Simulation summary

- Ba3AlSb2SO8 (Cm, no. 8), middle pair: GGA-PBEsol (remark: doubtful: the cells may differ in a second way, such as a distortion that only some of them made, so their differences needn't come from the stated change) pair binding energy (negative = bound) -1.214 eV
- (110)-oriented PuRu surface (Pm-3m, no. 221), 14.1 Å film: GGA-PBEsol (remark: doubtful) surface energy γ 1.35 J/m2
- LiLa2FeO6 (R-3, no. 148), Hf at the La position (HfLa), 1 in 8: HSE (remark: not the ground state; doubtful) theoretical maximum gap around the Fermi energy 2.070 eV
- SrRh2Sn2 (P4/nmm, no. 129): HSE (remark: doubtful: it includes the strain energy of another functional's geometry) formation energy -0.76 eV per atom
- Ga2Al4As5Sb (Cm, no. 8), S at the As position (SAs) (site 2 of 5), 1 in 15: DFT-LDA (remark: doubtful: it includes the strain energy of another functional's geometry) energy of substitution -0.21 eV
- (010)-oriented Zr2Ti3Ge4 surface (P2_1/c, no. 14), 3.4 Å film: r²SCAN surface energy γ 2.14 J/m2
- Ga2AlN3 (P31m), In substituting for Ga (site 1 of 2), 1 in 12: SCAN+rVV10 (remark: doubtful: it includes the strain energy of another functional's geometry) energy of substitution 1.63 eV
- MgV2O4 (I41/amd), Au substituting for Mg, 1 in 4: GGA-PBEsol (remark: not the ground state) DOS near EF (about ±0.4 eV) 0.630 states/eV per atom, spin polarization near the Fermi level 78.35 %, total spin magnetic moment of the cell 14.61 μ_B, largest local magnetic moment (spin contribution) 1.486 μ_B
- RhCu3Pd2 (P4/mmm, no. 123): GGA-PBEsol average volume per atom 12.9 Å3/atom
- Cr2CoGaO6 (R3), Ni substituting for Co, 14.3% Ni: GGA-PBEsol total spin magnetic moment of the cell 43 μ_B, largest local magnetic moment (spin contribution) 2.453 μ_B
- ordered In0.5Al0.5I2 (P2_1/m, no. 11), neutral In monovacancy (VIn), 24-atom cell: TASK total spin magnetic moment of the cell 1 μ_B, largest local magnetic moment (spin contribution) 0.363 μ_B
- Pb5SnS6 (P2/m, no. 10): HSE theoretical VBM–CBM gap 0.48 eV
- W2Mo13 (P-1, no. 2): EAM (force field) average volume per atom 15.7 Å3/atom
- (111)-oriented Sc2Rh6B surface (Fm-3m, no. 225), 18.3 Å film: HSEsol theoretical VBM–CBM gap 0.00 eV
- CaHOAt (C2/m), (010) surface, 6.2 Å film: PET-MAD-S 1.6 (machine-learned potential) surface energy γ 0.39 J/m2
- Li2Ba2SbBi (P-6m2): GGA-PBEsol directional harmonic mean hole mass ⟨1/mh*⟩⁻¹ 0.149 m₀, arithmetic mean of the Voigt and Reuss shear moduli 24.05 GPa, VRH Young's modulus 57.45 GPa, single-crystal elastic constant C11 69.46 GPa, single-crystal elastic constant C12 12.85 GPa
- Bi2O2Se (I4/mmm, no. 139): HSE unit-cell edge length a 3.876 Å, unit-cell edge length c 12.24 Å, crystal density 9.552 g/cm^3, average nearest-neighbor distance 2.503 Å, average nearest-neighbor distance around Bi (CN = 4) 2.308 Å; vs measured: a = 3.886, c = 12.207 Å (high-resolution X-ray diffraction)
- NbMoCo4 (P-3m1), (10-10) surface, 4.0 Å film: GGA-PBEsol work function Φ 4.28 eV
- Nb2Pd (Fmmm), (100) surface, 7.2 Å film: mBEEF (remark: doubtful: it includes the strain energy of another functional's geometry) surface energy γ 2.27 J/m2
- (001)-oriented YAu2 surface (I4/mmm, no. 139), 8.9 Å film: r²SCAN average nearest-neighbor distance 2.991 Å, slab thickness d between the centres of the outermost atoms 7.435 Å, shortest nearest-neighbor distance 2.988 Å
- (10-10)-oriented Ti3Ir2Ge3 surface (P-62m, no. 189), 12.2 Å film: optB88-vdW (remark: doubtful: it includes the strain energy of another functional's geometry) surface energy γ 2.06 J/m2
- Ag2CuSiS4 (I-4), neutral Ag vacancy (site 1 of 2), 32-atom cell: GGA-PBEsol (remark: doubtful: the average over energy may be far from the value at the Fermi level itself, and can even change the other way) DOS near EF (about ±0.4 eV) 0.593 states/eV per atom
- ScPd2In7 (I4/mmm), (100) surface, 6.8 Å film: SevenNet-0 (machine-learned potential) surface energy γ 0.56 J/m2
- hexagonal VB2, Na at the vanadium position (Na_V), 1 in 8: PBEsol+DMFT largest local d moment surviving at long times in the paramagnet 0.144 μ_B, max. instantaneous d moment 1.772 μ_B